Calculated properties

Q: What does r²SCAN give for ScInN2 in Pmmn (remark: doubtful: it includes the strain energy of another functional's geometry)?
A: The formation energy is -1.05 eV/atom.

Q: What does SevenNet-l3i5 (machine-learned potential) give for SnCdPbTe4 in R3m?
A: The formation energy is -0.25 eV/atom.

Task: estimate the PBEsol result for Pd6TlBBi in P-6.
Answer: formation energy -0.20 eV/atom

Task: estimate the r²SCAN result for hexagonal GaPtMn in P63/mmc (remark: doubtful: it includes the strain energy of another functional's geometry).
Answer: formation energy -0.67 eV/atom

Q: What does PBE give for Ba3WS6 in Fm-3m?
A: The formation energy is -1.22 eV/atom.

Task: estimate the PBE result for antiperovskite TlTi3N.
Answer: formation energy -0.76 eV/atom

Q: What does PBE give for GaIn2AlO6 in R3 (remark: doubtful: it includes the strain energy of another functional's geometry)?
A: The formation energy is -1.89 eV/atom.

Task: estimate the PBEsol result for TiHfPb2O6 in R3m.
Answer: formation energy -2.47 eV/atom

Q: What does rev-vdW-DF2 give for CdPb2Te3 in C2?
A: The formation energy is -0.44 eV/atom.

Task: estimate the PBEsol result for C14 ZrMn2 in P63/mmc (remark: doubtful: it includes the strain energy of another functional's geometry).
Answer: formation energy -0.24 eV/atom
Experimentally, it has a formation enthalpy of -74.1 kJ/mol (powder, high-temperature direct synthesis calorimetry).

Task: estimate the PBE result for HoNi4In4Ga4 in I4/mmm.
Answer: formation energy -0.21 eV/atom

Q: What does SevenNet-l3i5 (machine-learned potential) give for HfAl4C4 in P-3m1?
A: The formation energy is -0.35 eV/atom.

Q: What does MACE-MPA-0 (machine-learned potential) give for LaAsTe3 in P21/m (remark: doubtful: it relaxed to a cell whose proportions differ from the given one's by over 8%)?
A: The formation energy is -0.77 eV/atom.

Task: estimate the PBEsol result for AuLiB2C2 in P-3m1 (remark: doubtful: it includes the strain energy of another functional's geometry).
Answer: formation energy 0.07 eV/atom

Task: estimate the PBEsol result for Hg3Se2Te in P3m1.
Answer: formation energy -0.16 eV/atom

Task: estimate the SCAN result for CuNiIr2 in I4/mmm.
Answer: formation energy 0.15 eV/atom

Q: What does MACE-MPA-0 (machine-learned potential) give for GaIn2N3 in P3m1?
A: The formation energy is -0.08 eV/atom.

Q: What does rSCAN give for Al5P3As2 in I-4m2?
A: The formation energy is -0.71 eV/atom.

Task: estimate the LDA result for NbTa3S7Se in P3m1 (remark: doubtful: it includes the strain energy of another functional's geometry).
Answer: formation energy -1.17 eV/atom

Q: What does MACE-MPA-0 (machine-learned potential) give for ScYSi2O7 in C2/m?
A: The formation energy is -3.36 eV/atom.

Q: What does r²SCAN give for Ti2InLiO6 in R3 (remark: doubtful: it includes the strain energy of another functional's geometry)?
A: The formation energy is -2.86 eV/atom.

Task: estimate the LDA result for a sheet of BiSbS3 (remark: doubtful: it includes the strain energy of another functional's geometry).
Answer: formation energy -0.36 eV/atom

Q: What does PET-OMat-S (machine-learned potential) give for NbMnP2 in P-3m1?
A: The formation energy is -0.72 eV/atom.

Task: estimate the PBEsol result for Nb4CN3 in Cmmm (remark: doubtful: it includes the strain energy of another functional's geometry).
Answer: formation energy -1.07 eV/atom